{"formula": "ZrGa", "sg": "P4/mmm", "xc": "DFT-PBEsol", "atomic volume [Å³ per atom]": 18.2, "experiment": "ZrGa (I41/amd): volume 19.20 Å³/atom (diffraction)"}
{"formula": "Al5N2As2Sb", "sg": "R3m", "xc": "PET-OMAD-S (machine-learned potential)", "Voigt–Reuss–Hill shear modulus [GPa]": 29.12, "Hill-averaged Young's modulus [GPa]": 77.55, "elastic constant C11 [GPa]": 96.10, "elastic constant C12 [GPa]": 46.48, "elastic constant C13 [GPa]": 67.10, "elastic constant C33 [GPa]": 185.3}
{"formula": "MgBeSe2", "sg": "Cm", "xc": "DFT-HSE06", "remark": "doubtful", "effective mass of electrons [m_0]": 0.42}
{"formula": "RbMgBi", "sg": "P4/nmm", "case": "-0.75% biaxial strain in the (110) plane", "xc": "DFT-HSE06", "lowest zone-center optical phonon frequency (negative if imaginary) [1/cm]": 52.27}
{"formula": "SnSiO4", "sg": "Cmmm", "case": "at 10 GPa", "xc": "DFT-r2SCAN", "lowest zone-center optical phonon frequency (negative if imaginary) [1/cm]": 122.6, "orientation-averaged phonon thermal conductivity at 300 K [W m⁻¹ K⁻¹]": 41.11, "average lattice thermal conductivity of the isotopically pure crystal at 300 K [W m⁻¹ K⁻¹]": 43.06}
{"formula": "SrAg2Te2", "sg": "P-3m1", "xc": "DFT-r2SCAN", "atomic volume [Å³ per atom]": 29.5}
{"formula": "cobalt monoboride", "sg": "Pnma", "case": "ε_biax = +1.6% in the (001) plane, all other strains zero", "xc": "DFT-HSE06", "remark": "without LO-TO splitting", "highest phonon wavenumber at q = 0 (without LO–TO splitting) [1/cm]": 686}
{"formula": "zinc blende beryllium oxide", "xc": "MVS", "calculated smallest valence-to-conduction band gap at the same k-point [eV]": 8.668, "experiment": "BeO (wurtzite, P63mc): band gap 10.6 eV"}
{"formula": "Hg2Zn3SSe4", "sg": "R3m", "case": "ε_biax = +3.6% in the (11-20) plane, all other strains zero", "xc": "vdW-DF-C09", "strain energy per atom [meV atom⁻¹]": 27.79, "average in-plane stress (tensile positive) [GPa]": 4.756}
{"formula": "CuNiGe3O8", "sg": "Cm", "case": "ε_biax = -2.25% in the (100) plane, all other strains zero", "xc": "r²SCAN+rVV10", "net magnetization [μB per atom]": 0.23}
{"formula": "PdSi2", "sg": "Fm-3m", "xc": "WC", "density of states N(E) averaged over approximately EF ± 0.4 eV [states/eV per atom]": 0.302}
{"formula": "Mg5Se2Te3", "sg": "I-4m2", "xc": "HISS", "remark": "doubtful", "directional harmonic mean hole mass ⟨1/mh*⟩⁻¹ [m_0]": 0.570}
{"formula": "Bi2CrInO6", "sg": "R3", "xc": "DFT-HSE06", "net magnetization [μB per atom]": 0.30}
{"formula": "CdSn2Se2Te", "sg": "P3m1", "case": "-3% (0001) biaxial strain", "xc": "PET-MAD-S 1.6 (machine-learned potential)", "strain energy per atom [meV atom⁻¹]": 11.76, "average in-plane stress (tensile positive) [GPa]": -2.293}
{"formula": "In5AlP4Sb2", "sg": "P3m1", "case": "+1.5% strain along [1-100], no Poisson relaxation", "xc": "SevenNet-l3i5 (machine-learned potential)", "lowest zone-center optical phonon frequency (negative if imaginary) [1/cm]": 22.43}
{"formula": "Ba2BiInS5", "sg": "Cmc21", "xc": "PET-MAD-S 1.6 (machine-learned potential)", "atomic volume [Å³ per atom]": 27.8, "experiment": "volume 27.36 Å³/atom (293 K, diffraction)"}
{"formula": "Ta2W3Mo2", "sg": "R-3m", "xc": "DFT-r2SCAN", "density of states N(E) averaged over approximately EF ± 0.2 eV [states/eV per atom]": 0.383}
{"formula": "SrYAgTe3", "sg": "Cmcm", "xc": "DFT-PBEsol", "E_f [eV per atom]": -1.22}
{"formula": "MgCd2HgTe4", "sg": "P2/m", "xc": "vdW-DF3-opt1", "calculated band gap [eV]": 0.00}
{"formula": "aluminium sulfide", "sg": "R-3", "xc": "DFT-PBEsol", "energy relative to the I41md phase [meV atom⁻¹]": -55.48}
{"formula": "Pd6AgAu3In2", "sg": "Cm", "xc": "DFT-r2SCAN", "remark": "without LO-TO splitting", "highest phonon wavenumber at q = 0 (without LO–TO splitting) [1/cm]": 189}
{"formula": "KLiMgSe2", "sg": "I-4m2", "xc": "PET-OMAD-S (machine-learned potential)", "elastic constant C44 [GPa]": 3.68, "polycrystalline Poisson's ratio ν (Hill average)": 0.305}
{"formula": "HfZr3C2N2", "sg": "Cmmm", "xc": "AM05", "density of states N(E) averaged over approximately EF ± 0.2 eV [states/eV per atom]": 0.253}
{"formula": "Ti4InSiC2", "sg": "P-6m2", "xc": "DFT (LDA)", "calculated band gap [eV]": 0.00}
{"formula": "HfZrMo2Ge2", "sg": "I4mm", "xc": "MACE-MPA-0 (machine-learned potential)", "E_f [eV per atom]": -0.53}
{"formula": "CuGaTeSe", "sg": "Cc", "xc": "SCAN+rVV10", "remark": "doubtful: it includes the strain energy of another functional's geometry", "ΔE_mix vs. I-42d CuGaSe2 and I-42d CuGaTe2 [meV atom⁻¹]": 13.16}
{"formula": "LaLu2In", "sg": "P4/mmm", "xc": "MACE-MPA-0 (machine-learned potential)", "lowest zone-center optical phonon frequency (negative if imaginary) [1/cm]": 52.25}
{"formula": "Nb2Mn", "sg": "I4/mcm", "xc": "r²SCAN+rVV10", "atomic volume [Å³ per atom]": 16.2}
{"formula": "Ga2Se5", "sg": "I4/m", "xc": "SevenNet-0 (machine-learned potential)", "E_f [eV per atom]": -0.38}
{"formula": "Mg3Zn2O5", "sg": "C2/m", "xc": "MACE-MPA-0 (machine-learned potential)", "lowest zone-center optical phonon frequency (negative if imaginary) [1/cm]": 127.9}
{"formula": "Nb3C2", "sg": "P4/mbm", "xc": "DFT-HSE06", "calculated band gap [eV]": 0.00}
{"formula": "TlGeP", "sg": "P3m1", "xc": "DFT-HSE06", "E_f [eV per atom]": 0.12}